Simulation summary

Within DFT (PBEsol), RhAs (space group Pnma) is found to have a resistivity ρ at 300 K of 53.4 micro-ohm cm.
Fe3InSi2 (space group P6/mmm) was studied in r2SCAN+DMFT at 600 K with a fixed double counting, where its DMFT luminous transmittance of a 10 nm thick metallic film equals 34 %, its band gap in the paramagnetic state (DMFT optics) equals 0.0 eV, its ratio of DMFT to DFT optical spectral weight up to 0.5 eV equals 72 %, its optical absorption coefficient α at λ = 5000 nm (DMFT) equals 32.3 per μm, its reflectivity at 5000 nm (DMFT) equals 85 % and its solar absorptance α<sub>s</sub> of a planar surface (DMFT) equals 47.4 %.
Within DFT (r2SCAN), Fe<sub>3</sub>Rh (space group Fm-3m, No. 225) is found to have a shear modulus of 87 GPa and a modulus of elasticity of 230 GPa.
Dy6NpO12 (space group R-3) was studied in an independent-particle absorption spectrum (r2SCAN, shifted to HSE06's gap), where its Abbe value equals 34.2, its static birefringence Δn (IPA) equals 0.051, its polarization anisotropy of the absorption onset equals 0.07 eV, its zero-frequency IPA refractive index n(0) equals 1.99, its IPA optical dielectric constant equals 3.96 and its theoretical maximum solar cell efficiency for a film 100 nm thick equals 0.0 %.
The (010) face of double perovskite Ca<sub>2</sub>InTaO<sub>6</sub> was studied in DFT (r2SCAN), where its surface energy γ equals 1.41 J m-2.
Measurements on BaNb2O6 (C2221) find a band gap of 3.77 eV (powder, diffuse reflectance). Within hybrid DFT (HSE06), BaNb<sub>2</sub>O<sub>6</sub> (barium metaniobate) (space group Pbam, No. 55) is found to have a computed lowest direct bandgap of 4.63 eV.
Within hybrid DFT (HSE06), Ca<sub>6</sub>HfO<sub>8</sub> (space group Fm-3m, No. 225) (temperature: 300) is found to have a lattice contribution to the thermal conductivity at room temperature, maximum over all directions (Boltzmann transport, HSE06) of 6.86 W m-1 K-1, a directionally averaged lattice thermal conductivity κ<sub>L</sub> of the isotopically pure crystal at room temperature from the HSE06 phonon BTE of 6.94 W m-1 K-1, a 4-phonon scattering normalised by total scattering for heat-transporting modes at room temperature (phonon Boltzmann equation, HSE06 hybrid DFT) of 4.3 %, a MFP below which phonons contribute 50% of κ<sub>lat</sub> at room temperature (HSE06, BTE) of 47.9 nm, an aa component of the lattice thermal conductivity tensor at room temperature (phonon Boltzmann equation, DFT-HSE06) of 6.86 W m-1 K-1 and a bb component of the lattice thermal conductivity tensor at room temperature (BTE with HSE06 force constants) of 6.86 W m-1 K-1.
In experiments on Bi4O7 (P-1), the volume is 15.47 Å³/atom (diffraction). Within r2SCAN+rVV10, Bi<sub>4</sub>O<sub>7</sub> (space group P-1, No. 2) is found to have a volume of 15.4 Å³/atom.
Al4Sb3As (space group I-42m) (temperature: 300) was studied in DFT (r2SCAN), where its LTC in the direction of easiest heat flow at room temperature from the phonon Boltzmann equation at the r2SCAN level equals 42.66 W m-1 K-1, its isotopically pure average lattice thermal conductivity at room temperature (r2SCAN, BTE) equals 42.39 W m-1 K-1, its four-phonon contribution to the total scattering rate of heat-carrying phonons at room temperature (BTE, r2SCAN) equals 17.0 %, its thermal-conductivity-weighted median phonon mean free path at room temperature from r2SCAN BTE calculations equals 345.7 nm, its r2SCAN-BTE κ<sub>l</sub> ∥ a at room temperature equals 42.66 W m-1 K-1 and its r2SCAN lattice thermal conductivity κ<sub>L</sub> in the b direction at room temperature from the phonon Boltzmann equation equals 42.66 W m-1 K-1.
Ca<sub>4</sub>AsCl<sub>5</sub> (space group C2/m, No. 12) was studied in r2SCANh, where its net spin moment equals 0.00 μB/atom.
Within r2SCAN+rVV10, ZrNi<sub>2</sub>Be<sub>3</sub> (space group P6/mmm, No. 191) (remark: the magnetic order is undecided) is found to have a max. atomic moment of 0.08 Bohr magnetons, a spontaneous magnetization of 0.06 T, a magnitude of the spin polarization at the Fermi level of 17 % and a ferromagnetic stabilization energy relative to the lowest competing magnetic order of 2 meV per magnetic atom.
TiW<sub>3</sub>P<sub>4</sub> (space group Pm, No. 6) was studied in DFT (PBEsol), where its enthalpy of formation equals -0.68 eV/atom.
Within DFT (r2SCAN), YRh<sub>3</sub>P (space group I4mm, No. 107) is found to have a net spin moment of 0.00 μB/atom.
Within DFT (r2SCAN), PbLa4Se3 (space group I4/mmm) is found to have a computed bandgap energy of 0.00 eV.
HgMoO<sub>4</sub> (mercuric molybdate) (space group C2/c, No. 15) was studied in HSE06, with r2SCAN's spin-orbit correction, where its computed bandgap of the photodiode absorber equals 3.53 eV.
Within an optimally tuned hybrid (PBE-based, with a spin-orbit correction), ordered Mg<sub>0.4</sub>Cd<sub>0.2</sub>Zn<sub>0.4</sub>S (space group Imm2, No. 44) is found to have a computed difference between the minimum direct gap and the fundamental gap with the optimally tuned hybrid functional of 0.01 eV.
SrB<sub>2</sub>O<sub>4</sub> (strontium metaborate) (space group Pbcn, No. 60) was studied in Boltzmann equation in r2SCAN, where its average phonon linewidth-to-frequency ratio at 600 K from the Boltzmann transport equation with r2SCAN equals 10.87 %.
Experimentally, NaNO3 (R-3c) has a density of 2.26 g/cm³ (293 to 298 K) and a cohesive energy of 3.7216 eV per atom (enthalpy of atomisation at 298.15 K). nitratine (nitrate of soda) was studied in DFT (r2SCAN), where its theoretical density equals 2.32 g cm⁻³, its energy relative to the most stable decomposition products equals -249 meV/atom and its crystal binding energy relative to isolated atoms equals 3.88 eV/atom.
Within DFT (r2SCAN), ordered CuIn<sub>0.5</sub>Al<sub>0.5</sub>Se<sub>1.5</sub>S<sub>0.5</sub> (space group P1, No. 1) is found to have an enthalpy of formation of -0.69 eV/atom.
The (001) face of NbNiSi (space group Pnma, No. 62) (nonmagnetic calculation) was studied in DFT (r2SCAN), where its surface energy γ equals 2.88 J m-2.
Within DFT (r2SCAN), Mg<sub>4</sub>VO<sub>5</sub> (space group C2/m, No. 12) is found to have a net spin moment of 0.00 μB/atom.
Within G0W0 with spin-orbit coupling, In2Si2O7 (space group C2/m) is found to have a computed bandgap energy of 5.75 eV.
Within phonons at Γ and the response to a field (r2SCAN+rVV10), Sr<sub>4</sub>SnN<sub>4</sub> (space group P-1, No. 2) is found to have a DC dielectric constant specified in the AMSET settings of 16.9 and an effective phonon energy for polar optical scattering of 47 meV.
Within DFT (r2SCAN), the (100) face of Sr<sub>2</sub>Ga<sub>2</sub>O<sub>5</sub> (space group Pbca, No. 61) is found to have a surface energy γ of 1.04 J m-2.
Within DD-r2SCANH with spin-orbit coupling, In<sub>2</sub>AlN<sub>3</sub> (space group Cmc2<sub>1</sub>, No. 36) is found to have a computed bandgap energy of 2.39 eV.
PbGe3Se4 (space group Pm) was studied in r2SCAN+rVV10, where its computed lowest direct bandgap equals 1.13 eV.
Within G0W0 from r2SCAN, HgGa<sub>4</sub>P<sub>4</sub>Se (space group R3m, No. 160) is found to have an electron energy at the onset of rapid impact ionization from G0W0 of 5.6 eV, a computed G0W0 quasiparticle gap used in the ionisation rate calculation of 1.83 eV, a fast impact ionisation onset E<sub>onset</sub> for holes (G₀W₀) of 4.8 eV and an electron lifetime τ(E<sub>c</sub> + 15 eV) from G_0W_0 of 0.54 fs.
SrZn<sub>2</sub>P<sub>2</sub> (space group P-3m1, No. 164) was studied in Boltzmann equation in r2SCAN+rVV10, where its off-diagonal share of the lattice thermal conductivity at room temperature from r2SCAN Boltzmann transport equals 1.24 %, its anisotropy factor κ<sub>lat</sub>(max)/κ<sub>lat</sub>(min) at room temperature from the BTE with the r2SCAN meta-GGA equals 1.56, its smallest eigenvalue of the κ<sub>L</sub> tensor at room temperature (r2SCAN-BTE) equals 6.56 W m-1 K-1, its average phonon linewidth-to-frequency ratio at room temperature from the Boltzmann transport equation with r2SCAN equals 1.97 % and its direction-averaged lattice thermal conductivity κ<sub>L</sub> at room temperature from dispersion-corrected r2SCAN equals 9.02 W m-1 K-1.
MgZn<sub>2</sub>S<sub>3</sub> (space group Cmc2<sub>1</sub>, No. 36) was studied in B3LYP, where its net spin moment equals 0.00 μB/atom.
Within r2SCANh, Li3AsO4 (space group Pmn21) is found to have a computed bandgap energy of 6.29 eV.
Within DFT (r2SCAN), NbW<sub>4</sub> (space group R-3m, No. 166) is found to have a bulk modulus B<sub>0</sub> of 289 GPa.
Within DFT (r2SCAN), Lu<sub>2</sub>C (space group R-3m, No. 166) is found to have a bulk resistivity times mean free path, ρ<sub>0λ</sub> of 27.3 10⁻¹⁶ Ω m², a minimum ρλ over the transport axes of 20.2 10⁻¹⁶ Ω m², a resistivity–mean free path product along the least favorable axis of 93.6 10⁻¹⁶ Ω m² and a transport spin polarization (negative if minority spins dominate) of -24 %.